Computed values

## L10 NiCu (P4/mmm), (110) surface, 10.5 Å film
WC results
computed band gap: 0.00 eV

## GeTe (Ibam), 2D slab, 1 monolayer
HSE06@PBE results
computed band gap: 0.49 eV
experimental value: bulk GeTe (amorphous): optical gap 0.7 eV (298 K, Tauc extrapolation, optical absorption)

## ordered Sn$_{0.5}$Ge$_{0.25}$Si$_{0.25}$O$_2$ (C2/m)
DFT-PBE results
computed band gap: 1.12 eV

## ilmenite-type NaNbO$_3$ (10$\bar{1}$1), d$_{slab}$ = 4.5 Å
HSE06+D3(BJ) results
computed band gap: 5.44 eV
experimental value: bulk NaNbO3 (Pbcm): band gap 3.26 eV

## Ga2AlP3 (P3m1)
HSE06@PBE results
computed band gap: 2.32 eV

## PbBr$_2$ (P6$_3$mc), 2D slab, 3L
HSE06@PBE results
computed band gap: 3.46 eV
experimental value: bulk PbBr2 (Pnma): optical gap 3.97 eV (8 K, polarized reflectance)

## Sc$_5$InN$_6$ (C2/m)
DFT-PBEsol results
computed band gap: 0.43 eV

## wurtzite BP (10$\bar{1}$0) (P6$_3$mc), d$_{slab}$ = 13.9 Å
HSEsol results
computed band gap: 1.18 eV
experimental value: bulk BP (zinc blende, F-43m): band gap 2.0 eV

## rock-salt SnTe (Fm-3m)
DFT-HSE06 results
remark: doubtful: the step to a band edge, which was taken from another method's bands, may not hold here
computed band gap: 0.00 eV
experimental value: band gap 0.3 eV (0 K)

## YSc$_2$F$_9$ (P$\bar{3}$m1)
r2SCAN0 results
computed band gap: 10.30 eV

## NaScZn$_4$N$_4$ (100) (P2/m), d$_{slab}$ = 11.5 Å
r2SCAN+D3(BJ) results
computed band gap: 1.17 eV

## RbAu$_4$In$_2$ (101) (I4/mcm), d$_{slab}$ = 15.1 Å
DFT-PBEsol results
computed band gap: 0.00 eV

## W$_2$MoSi$_6$ (C222)
HSEsol results
computed band gap: 0.28 eV

## ordered MoS$_{1.5}$Se$_{0.5}$ (Cm), 2D slab, 1 monolayer
HSE06@PBE results
computed band gap: 2.23 eV
experimental value: MoS1.5Se0.5 (alloy, P63/mmc): optical gap 1.79 eV (1 layer, photoluminescence)

## ordered Ga$_{0.125}$Al$_{0.875}$ (11$\bar{2}$0) (R$\bar{3}$m), d$_{slab}$ = 4.1 Å
WC results
computed band gap: 0.00 eV

## wolframite-type MgWO4 (P2/c), (001) surface, 10.0 Å film
HSE06@PBE results
computed band gap: 5.38 eV
experimental value: bulk MgWO4 (wolframite, P2/c): band gap 4.06 eV (direct, optical absorption)